DFT results

formula  symmetry  system  theory  remark  result  experiment
IrGe2 (111) surface  Fm-3m, No. 225  sites: 1  RPA, on RPBE's structures  -  H adsorption energy (RPA) -0.21 eV  -
SnInCdNi9N3 (01-11) surface  P3m1, No. 156  slab: large  r²SCAN  -  r²SCAN ΔE_ads(H) -0.39 eV  -
BaSiBO4F  Cc  -  r²SCAN  -  shear modulus μ 49 GPa; Young's modulus 124 GPa  -
MgFeTa4O12  Cmmm  -  r²SCAN  -  maximum local moment m_max 3.43 Bohr magnetons; magnetisation μ_0M 0.00 T; lowest energy among non-FM spin configurations, referenced to FM -7 meV per magnetic atom  -
Cd5Hg5Te2S8  P21, No. 4  -  r²SCAN  -  formation enthalpy -0.5 eV atom⁻¹  -
Al3U  P63/mmc, No. 194  -  r²SCAN  -  calculated band gap 0.0 eV  Al3U (Pm-3m): band gap = 0 eV (a metal, no gap)
Bi4AlMn4  I4/m, No. 87  -  r²SCAN  -  formation enthalpy 0.0 eV atom⁻¹  -
TiSc2N3 (131) surface  C2/m, No. 12  -  r²SCAN  -  work function 2.4 eV  -
TiSi5O12  C2, No. 5  -  derived from the study of a defect (r2SCAN, against HSE06's band edges), and from the study of self-trapping (r2SCAN, with the carrier's self-interaction removed)  -  energy to replace an electron hole with H⁺ -1.49 eV  -
GaZn3NaSe5  P212121, No. 19  -  r2SCAN+rVV10  -  magnetic moment per atom 0.0 μB per atom  -
CrAlCaO4  Pnma, No. 62  -  HSE  -  calculated smallest valence-to-conduction band separation at the same k-point 5.14 eV  -
Be9C3N2  Pnnm, No. 58  -  r²SCAN  -  magnetic moment per atom 0.0 μB per atom  -
AlCo9Ti2  P4/mmm, No. 123  -  r²SCAN  -  magnetic moment per atom 0.8 μB per atom  -
IrTbSi  Pnma, No. 62  -  GGA-PBEsol  -  formation enthalpy -1.1 eV atom⁻¹  -
MnCuTeO6  C2, No. 5  -  r2SCAN+U  the magnetic order is undecided  maximum local moment m_max 2.57 Bohr magnetons; magnetisation μ_0M 0.24 T; lowest energy among non-FM spin configurations, referenced to FM -17 meV per magnetic atom  -
Ru2Hf2La3CaO12  P1, No. 1  -  r²SCAN  -  formation enthalpy -3.0 eV atom⁻¹  -
Au2PdCs2  Cmcm, No. 63  -  r2SCAN+rVV10  -  V/N 32 Å³/atom  -
B6AsP5  C222  (111) surface  r²SCAN  may be polar  E_surf 2.3 J m⁻²  -
Y8As9S7  Pm, No. 6  -  r²SCAN  -  formation enthalpy -1.7 eV atom⁻¹  -
GaMo3Si5 (010) surface  P2, No. 3  -  r²SCAN  -  r²SCAN ΔE_ads(H) -0.27 eV  -
Al2K2Sb2O9  P-3c1, No. 165  -  r²SCAN  -  mass per unit volume 4.37 g/cm³; cohesive energy (E_coh) 4.74 eV atom⁻¹  -
NiTi3Si3 (20-1) surface  C2/m, No. 12  no spin  r²SCAN  -  E_surf 2.0 J m⁻²  -
K4Mg2OSe3  Cm  (10-1) surface  r²SCAN  -  E_surf 0.3 J m⁻²  -
Al2Hg3Mg2Li2S9  P1, No. 1  -  r2SCAN+rVV10  -  shear modulus μ 19 GPa; Young's modulus 51 GPa  -
Zn5CuS5I  Pmc21, No. 26  -  r2SCAN+rVV10  -  mass per unit volume 4.55 g/cm³; cohesive energy (E_coh) 3.24 eV atom⁻¹  -
Mo2MnMgO8  C2/m, No. 12  -  r2SCAN+U  -  formation enthalpy -2.2 eV atom⁻¹  -
LiNb8O10  Pmm2  -  r²SCAN  -  mass per unit volume 6.74 g/cm³; energy relative to competing phases 58 meV/atom; cohesive energy (E_coh) 6.63 eV atom⁻¹; density of states at the Fermi energy 0.23 per eV per atom  -
CuAl3O6  R3  -  r2SCAN+U  -  formation enthalpy -2.7 eV atom⁻¹  -
WS2  P-6m2  (0001) surface, against: water  HSE06, as a correction to r2SCAN+rVV10  -  IP (HSE06) 5.57 eV; depth of the HSE06 conduction band minimum below the vacuum level 3.80 eV  WS2 (R3m): ionisation energy = 5.74 eV (film, 1 layer), electron affinity = 3.62 eV (film, 1 layer, inverse photoemission with UPS)
In5CuRh4 (210) surface  P4/m, No. 83  -  r2SCAN+rVV10  -  work function 4.5 eV  -
Ga10Co2Ti2H  I4mm, No. 107  -  r²SCAN  -  magnetic moment per atom 0.0 μB per atom  -
Cr3Cs8TeO16  Pm, No. 6  neutral O vacancy (VO)  r2SCAN+U  -  change in net magnetic moment per vacancy 0.00 Bohr magnetons  -